DFT results

formula, space group, method, result, lab value
Pb2CoWO6 (lead cobalt tungsten oxide), C2/m, r2SCAN+U, calculated least direct gap 2.51 eV, -
Na2PdS2 (sodium palladium sulfide), Cmc21, HSE06, calculated least direct gap 2.60 eV, -
InSeCl, Pmmn, HSE06+D3, calculated least direct gap 1.67 eV; density 5.09 g/cm³; energy above competing phases 50 meV/atom, "InSeCl (CdCl2 type, R-3m): density = 4.52 g/cm³ (experimental density, not X-ray)"
SrZnV(PO4)2, P-1, r2SCAN+U, calculated least direct gap 2.35 eV, -
Ac6OsO12, R-3, r2SCAN, calculated least direct gap 0.38 eV, -
Li3SbSe4, Pmn21, r2SCANh, calculated least direct gap 2.65 eV; calculated band gap with spin-orbit coupling 2.40 eV; density 3.75 g/cm³; energy above competing phases -15 meV/atom, -
BaGa2As2 (barium gallium arsenide), P21/c, HSE06, calculated least direct gap 1.85 eV, -
ThHf2N4, Cmcm, HSE06, calculated least direct gap 0.92 eV; calculated band gap with spin-orbit coupling 0.43 eV; density 11.57 g/cm³; energy above competing phases -34 meV/atom, -
Ca3Al2O6 (calcium aluminum oxide), R-3c, HSE06, calculated least direct gap 5.15 eV; density 2.98 g/cm³; energy above competing phases 41 meV/atom, Ca3Al2O6 (Pa-3): density = 3.04 g/cm³ (293 K)
In6TeO12, R-3, HSE06, calculated least direct gap 2.87 eV, -
Mg3WO6 (magnesium tungsten oxide), R-3, HSE06, calculated least direct gap 4.93 eV, -
Cu2ZnGeSe2S2, Pmn21, r2SCANh, calculated least direct gap 1.36 eV; calculated band gap with spin-orbit coupling 1.35 eV; density 5.03 g/cm³; energy above competing phases 0 meV/atom, "Cu2ZnGeSe2S2 (alloy, I-4): band gap = 1.69 eV (film, external quantum efficiency edge)"